Volume: theory against experiment

Ba2N (R-3m)
- calculated, LDA: 30.94 Å³/atom
- calculated, GGA-PBE: 35.42 Å³/atom
- calculated, r²SCAN: 35.57 Å³/atom
- lab: 35.03 Å³/atom (293 K, diffraction)

antiperovskite Rb3AuO (Pm-3m)
- calculated, GGA-PBE: 35.74 Å³/atom
- calculated, GGA-PBEsol: 32.75 Å³/atom
- calculated, LDA: 30.4 Å³/atom
- lab: 33.29 Å³/atom (diffraction)

alpha-PrB3O6
- calculated, r²SCAN: 10.32 Å³/atom
- calculated, r²SCAN+rVV10: 10.21 Å³/atom
- lab: 10.23 Å³/atom (diffraction)

Cs2Pd3(P2O7)2 (Cmc21)
- calculated, r²SCAN: 17.11 Å³/atom
- lab: 16.75 Å³/atom (298 K, diffraction)

C8H6Cl2Cu2N4 (P21/c)
- calculated, r²SCAN+rVV10: 11.31 Å³/atom
- lab: 11.96 Å³/atom (296 K, diffraction)

AgMn(IO3)3 (P-1)
- calculated, r²SCAN+rVV10: 14.9 Å³/atom
- lab: 15.34 Å³/atom (293 K, diffraction)

C5H12N8O8 (I-4)
- calculated, r²SCAN+rVV10: 8.3 Å³/atom
- lab: 8.94 Å³/atom (293 K, diffraction)

C2H4O2SeS (Pc)
- calculated, r²SCAN+D3(BJ): 11.46 Å³/atom
- calculated, HSE06+D3: 11.94 Å³/atom
- calculated, HSE06+D3(BJ): 11.52 Å³/atom
- lab: 11.87 Å³/atom (173 K, diffraction)

SrAu2 (Imma)
- calculated, GGA-PBE: 25.47 Å³/atom
- calculated, r²SCAN: 24.71 Å³/atom
- calculated, LDA: 22.89 Å³/atom
- lab: 24.15 Å³/atom (diffraction)

Na4FeO4 (P-1)
- calculated, r²SCAN: 13.13 Å³/atom
- calculated, GGA-PBE: 13.72 Å³/atom
- calculated, r²SCAN+U: 13.21 Å³/atom
- lab: 13.48 Å³/atom (diffraction)

Rb2SrP2O7 (C2/c)
- calculated, r²SCAN: 16.25 Å³/atom
- lab: 16.19 Å³/atom (diffraction)

NaMoO2(PO4) (P21/c)
- calculated, r²SCAN: 12.78 Å³/atom
- lab: 12.76 Å³/atom (diffraction)